Computed values

At the DFT (r2SCAN) level, RuSbTe in No. 62 shows a bulk modulus of 90 GPa. According to hybrid DFT (HSE06), CaZn2N2 in No. 164 has a computed band gap of 1.86 eV. When it is measured, the band gap is 1.9 eV (crystalline CaZn2N2, powder, 300 K, optical absorption). According to DFT (r2SCAN), Ag13Zn2 (12-1) in No. 2 has a work function of 4.32 eV. At the r2SCAN+U+rVV10 level, TlMoReO7 (150) in No. 36 (remark: perhaps lowered by a distortion) shows a surface energy of 0.55 J/m2. According to DFT (r2SCAN), LiMg2Hf4B12H in R3m has a volume of 9.9 Å³/atom. According to r2SCAN+rVV10, the (230) surface of Li2MgSnSe4 in Pmn21 has a surface energy of 0.41 J/m2. According to DFT (r2SCAN), KLi3Ba2Y2ZrO9 in No. 20 has a formation energy of -2.99 eV/atom. According to hybrid DFT (HSE06), Ga7Ti8IrO28 in No. 1 has a computed band gap of 3.25 eV.